crystal	space group	case	measured	functional	remark	result
ZrNbCN	P3m1	-	-	PBE	-	D(E) averaged from about 0.2 eV below to about 0.2 eV above E_F 0.206 states/eV per atom; avg. Fermi velocity v_F 4.714 10⁵ m/s; polarization-averaged intraband plasma energy 3.454 eV; in-plane Drude plasma frequency 2.893 eV; c-axis unscreened plasma energy 4.363 eV; ρ_0λ averaged over transport directions 23.06 10⁻¹⁶ Ω m²
β-GaS	P63/mmc	-0.75% uniaxial strain along [1-100]	unstrained GaS (P63/mmc): static permittivity 8.63 (average over crystal directions)	PBE+D3(BJ)	-	ε_s 8.9
Cd4SrBaSi4	Cm, #8	+1% (001) biaxial strain	-	PBEsol	-	strain-induced change in total energy 1.606 meV/atom; average in-plane stress (tensile positive) 1.173 GPa
Al4RhRu3	Im-3m, #229	-	-	LDA (VWN)	doubtful	D(E) averaged from about 0.4 eV below to about 0.4 eV above E_F 0.642 states/eV per atom
TiW2GeSi5	I4mm, #107	-	-	PET-MAD-S 1.6 (machine-learned potential)	without LO-TO splitting	ω_max(Γ) 423 cm^-1
MnK6Se4	P63mc, #186	FM spin arrangement	-	LDA	-	maximum spin magnetic moment on a single atom 4.022 μ_B
CuLiBr2	P-4m2, #115	-	-	PBE+D3(BJ)	-	calculated E_g^dir 1.842 eV
cubic ZrO2	-	-	-	WC	-	hole effective mass m_h* harmonically averaged over directions 0.705 m₀
MgI2	P63/mmc, #194	-	-	GW (G₀W₀@PBE)	-	calculated bandgap 2.96 eV
MoWTe4	P-6m2, #187	-	-	rev-vdW-DF2	-	enthalpy of formation -0.12 eV per atom
austenite (Fe)	-	-	C12 122 GPa (γ (fcc), single crystal, 1428 K, adiabatic, approximate), C44 77 GPa (γ (fcc), single crystal, 1428 K, adiabatic, approximate), ordered moment 0.7 μB (γ, for Fe, neutron diffraction)	PBE	not the ground state	elastic tensor component C12 150.9 GPa; elastic tensor component C44 185.4 GPa; maximum spin magnetic moment on a single atom 1.056 μ_B
InScY2N4	Cm, #8	+2% biaxial (001) strain at constant perpendicular cell length	-	r2SCAN	-	lowest zone-centre optic mode frequency (negative when imaginary) 89.81 cm^-1; mean electronic dielectric constant ε_∞ 8.389; long-wavelength refractive index n_∞ averaged over polarisation directions 2.896
NiPtSi	F-43m, #216	-	-	LDA	-	DOS at E_F 0.565 states/eV per atom; avg. Fermi velocity v_F 7.096 10⁵ m/s
Ti3Zn	Pm-3m	on the lattice of Ti3Ag	-	PBEsol	-	mean nearest-neighbour distance 2.854 angstrom; Zn-site bond length averaged over the 12 nearest neighbours 2.854 angstrom
B4NPAs2	Pmm2, #25	P = 4.5 GPa	-	PBE+D3(BJ)	doubtful: the k-mesh, or the interpolation on it, may be too coarse	a 3.101 angstrom; cell length c 5.436 angstrom; shortest P nearest-neighbour distance 1.755 angstrom; distance from P to its farthest first-shell neighbor 1.768 angstrom
In2GaAlS6	P-6m2	at 0.5 GPa	-	GLLB-SC	-	electron effective mass m* 0.19 m₀
GaTe	-	atomically thin sheet, ε_biax = +0.8% in plane	-	LDA	-	hole effective mass m_h* harmonically averaged over directions 1.803 m₀; strain-induced change in total energy 1.168 meV/atom; mean in-plane stress (σ_xx + σ_yy)/2 (negative in compression) 0.648 N/m
MnB2	P6/mmm, #191	+1.6% (0001) biaxial strain	-	PBEsol	-	strain along the (0001) plane normal -1.133 %
NbRuN2	P-6	at 4.5 GPa	-	PBEsol	-	D(E) averaged from about 0.4 eV below to about 0.4 eV above E_F 0.617 states/eV per atom
ReSnTe4	P3m1, #156	-	-	r2SCAN	-	D(E) averaged from about 0.2 eV below to about 0.2 eV above E_F 0.774 states/eV per atom
SnGeS2	Pmc21, #26	-	-	rev-vdW-DF2	-	enthalpy of formation -0.50 eV per atom
Ti2Zr2HfN5	R-3m, #166	-	-	RPBE	-	D(E) averaged from about 0.2 eV below to about 0.2 eV above E_F 0.352 states/eV per atom
Ga2In5P4As3	R3m, #160	-	-	GFN1-xTB (tight binding)	-	atomic volume 25.5 Å^3/atom
SnSi7C8	R3m, #160	[0001]–[1-100] shear strain: +1.2%	-	GFN1-xTB (tight binding)	-	electron effective mass m* 0.81 m₀